DFT results

Fr<sub>2</sub>CaAt<sub>4</sub> in I4/mmm; HSE06; calculated band gap 3.67 eV
LaZnPO in P4/nmm, H<sub>i</sub>; r2SCAN, against HSE06's band edges; defect's donor level, below the conduction-band bottom 0.09 eV; defect's acceptor level, above the valence-band top 1.34 eV; defect's deepest level, from the nearer band edge 0.09 eV
BiNb<sub>2</sub>O<sub>6</sub> in Pmc2<sub>1</sub>; r2SCAN (remark: the magnetic order is undecided); largest atomic moment 0.24 μB; magnetisation 0.09 T; size of the spin polarisation at Fermi level 91 %; lead of parallel spins over the best other order 1 meV per magnetic atom
CuBe<sub>3</sub>AlO<sub>5</sub> in P6<sub>3</sub>mc; PBEsol; formation energy -2.53 eV/atom
PdTe2 in P-3m1; rev-vdW-DF2; volume 24.7 Å³/atom [experiment: volume 23.90 Å³/atom (113 K, diffraction)]
CdZr3Se3S4 in R-3, interstitial Ag; r2SCAN+rVV10; volume that one added Ag atom takes up -2.7 Å³; change of the cell's net moment with one Ag atom added 0.00 μB
Li<sub>2</sub>HgSiC<sub>2</sub> in I-42d; DD-r2SCANH with spin-orbit coupling; excess of the least direct gap over the band gap by DD-r2SCANH 0.00 eV
β-sodium aluminate; r2SCAN; formation energy -2.81 eV/atom [experiment: formation enthalpy -1137.3 kJ/mol (298 K)]
In19P14Te7 in P31m; r2SCAN+rVV10; shear modulus 19 GPa; Young's modulus 50 GPa
NaNbO<sub>2</sub> in P6<sub>3</sub>/mmc; a fit to the RPA's screening (on r2SCAN's bands); inverse range of the screening 1.39 Å⁻¹
alpha-Y2Si2O7 in P-1; r2SCAN+rVV10; volume 11.8 Å³/atom [experiment: volume 11.89 Å³/atom (diffraction)]
(10-11) Pd<sub>3</sub>S<sub>8</sub> surface in R-3; r2SCAN; surface energy 0.31 J/m2
ZnSiP2 in Pca21, (010) surface; r2SCAN; ionization potential 5.75 eV
TiVZnC in P6<sub>3</sub>mc; r2SCAN (remark: the magnetic order is undecided); largest atomic moment 0.13 μB; magnetisation 0.05 T; size of the spin polarisation at Fermi level 19 %; lead of parallel spins over the best other order 1 meV per magnetic atom
TiCr4As3S in C2/m; PBEsol; shear modulus 99 GPa; Young's modulus 245 GPa
ordered Ba<sub>0.5</sub>Sr<sub>0.5</sub>O in R-3m; a fit to the RPA's screening (on r2SCAN's bands); inverse range of the screening 1.36 Å⁻¹
Hf12Re5Os4Ag5 in P4/mmm; r2SCAN; formation energy -0.43 eV/atom
lithium metaborate in P3<sub>1</sub>21; r2SCAN; density 2.79 g/cm³; energy above competing phases 133 meV/atom; cohesive energy 5.79 eV/atom [experiment: LiBO2 (P21/c): density 2.223 g/cm³ (298 K)]
BaCu3PaSe5 in C2/m; r2SCAN; magnetic moment 0.00 μB/atom
MgTiO2 in P63/mmc, (10-11) surface; r2SCAN; surface energy 1.72 J/m2
HfTi<sub>2</sub>O<sub>6</sub> in P-1; r2SCAN+rVV10; volume 12.2 Å³/atom
(-111) ordered RuSn<sub>0.25</sub>Ge<sub>0.5</sub>Si<sub>0.25</sub> surface in P1; r2SCAN; surface energy 1.82 J/m2
(0001) BaGe<sub>3</sub> surface in P6<sub>3</sub>/mmc; r2SCAN+rVV10; work function 3.27 eV
LiMgInTeO<sub>6</sub> in R3; r2SCAN; formation energy -1.91 eV/atom